Computed values

Within DFT-HSE06, a (112̄0)-oriented surface of ScAgS₂ [R3m] (7.4-Å-thick slab) is found to have an E_vac − E_VBM of 6.27 eV.

Within DFT (LDA), a freestanding sheet of ordered In₀.₅Ga₀.₅S [P6₃mc] (4 layers thick) (remark: doubtful) is found to have an E_vac − E_VBM of 6.50 eV.

Within DFT-PBE, the (010) surface of SrSnO2 [P21/m] (8.9 Å film) is found to have an E_vac − E_VBM of 3.90 eV.

A sheet of W2SSe3 [P21/m] (1 layer) was studied in DFT (LDA) (remark: doubtful), where its E_vac − E_VBM equals 5.25 eV.

A (111)-oriented surface of germanium-I (d_slab = 13.3 Å, hydrogen termination) was studied in HSE03, where its E_vac − E_VBM equals 4.67 eV.

A freestanding sheet of arsenic(III) selenide (As₂Se₃) [P2₁/c] (2 layers thick) was studied in DFT (LDA), where its E_vac − E_VBM equals 5.30 eV.

Within PBE+D3(BJ), a (111)-oriented surface of cubic argentous oxide [Pn3̄m] (5.4-Å-thick slab) is found to have an E_vac − E_VBM of 5.36 eV.

A (100)-oriented surface of HfSnO₄ [Cmmm] (6.7-Å-thick slab) was studied in HSE06@PBE, where its E_vac − E_VBM equals 8.92 eV.

A freestanding sheet of P-gold monobromide (1-layer-thick film) was studied in DFT (LDA), where its E_vac − E_VBM equals 5.53 eV.

Within PBE+D3(BJ), a freestanding sheet of Na₂H₆SnO₆ [R3̄] (1-layer-thick film) is found to have an E_vac − E_VBM of 5.97 eV.

Within DFT-PBE, the (001) surface of ZrOSe [P213] (11.6 Å film) is found to have an E_vac − E_VBM of 4.50 eV.

Within DFT (LDA), a freestanding sheet of ordered Hf₀.₅Zr₀.₅Se₂ [C2/m] (1-layer-thick film) is found to have an E_vac − E_VBM of 5.71 eV.

Within DFT-PBE, a (112̄0)-oriented surface of ordered CaZnS₁.₅Se₀.₅ [P3m1] (10.4-Å-thick slab) is found to have an E_vac − E_VBM of 5.04 eV.

The (001) surface of LiF [Fm-3m] (22.0 Å film) was studied in DFT-PBEsol, where its E_vac − E_VBM equals 7.67 eV. Experimentally, LiF (Fm-3m) has an ionisation energy of 12 eV (photoemission threshold, Eg + Ea).

Within r²SCAN+rVV10, a freestanding sheet of α-titanium(III) chloride (2 layers thick) is found to have an E_vac − E_VBM of 5.62 eV.

The (010) surface of SbPO4 [P21/m] (18.2 Å film) was studied in HSE06@PBE (remark: doubtful), where its E_vac − E_VBM equals 7.57 eV.

A sheet of Cd2ZnCl6 [C2/m] (1 layer) was studied in PBE+D3(BJ), where its E_vac − E_VBM equals 7.91 eV.

A (100)-oriented surface of ordered Ga₀.₂Al₀.₈P [I4̄] (4.4-Å-thick slab) was studied in DFT-PBEsol, where its E_vac − E_VBM equals 5.60 eV.

Within DFT-HSE06, a sheet of Mo3SeS2Te3 (remark: doubtful) is found to have an E_vac − E_VBM of 5.84 eV.

A (010)-oriented surface of monoclinic copper germanium sulphide [Cc] (11.1-Å-thick slab) was studied in DFT-PBEsol, where its E_vac − E_VBM equals 5.07 eV.

The (110) surface of HfSiTe4 [Cmc21] (7.6 Å film) was studied in DFT-HSE06, where its E_vac − E_VBM equals 5.07 eV.

Within DFT-PBEsol, the (001) surface of Zn2Te3O8 [C2/c] (11.5 Å film) is found to have an E_vac − E_VBM of 5.85 eV.

A (112̄0)-oriented surface of ordered Mg₀.₅Zn₀.₅S₀.₅Se₀.₅ [P3m1] (10.1-Å-thick slab) was studied in PBE+U, where its E_vac − E_VBM equals 6.08 eV.

Within DFT-r2SCAN, a (110)-oriented surface of ordered Ge₀.₅Si₀.₅O₂ [I4₁md] (6.5-Å-thick slab) is found to have an E_vac − E_VBM of 8.93 eV.

A sheet of In2SeS [P63mc] (2 layers) was studied in PBE+D3(BJ) (remark: doubtful), where its E_vac − E_VBM equals 6.04 eV.

Within HSE06@PBE, a freestanding sheet of ordered Ba₀.₂₅Ca₀.₇₅BiS₂F (remark: doubtful) is found to have an E_vac − E_VBM of 5.49 eV.

Within r²SCAN+D3(BJ), a freestanding sheet of BiSbSeTe₂ [P2/m] (2 layers thick) is found to have an E_vac − E_VBM of 5.11 eV.

Within PBE0@PBE, a (100)-oriented surface of PbSnSe₂ [P4/nmm] (4.3-Å-thick slab) is found to have an E_vac − E_VBM of 5.52 eV.

A (101̄0)-oriented surface of wurtzite zinc(II) oxide [P6₃mc] (11.4-Å-thick slab) was studied in optB88-vdW, where its E_vac − E_VBM equals 5.85 eV. When the (10-10) surface of ZnO (P63mc) is measured, the ionisation energy is 7.82 eV ((10-10) face).

Within DFT-PBEsol, a freestanding sheet of HfZrSnSeS₅ is found to have an E_vac − E_VBM of 6.23 eV.

The (010) surface of SnGeSiN4 [P21/m] (4.7 Å film) was studied in DFT-PBE, where its E_vac − E_VBM equals 5.60 eV.

A (010)-oriented surface of YScN₂ [C2/m] (5.0-Å-thick slab) was studied in DFT-PBEsol, where its E_vac − E_VBM equals 3.13 eV.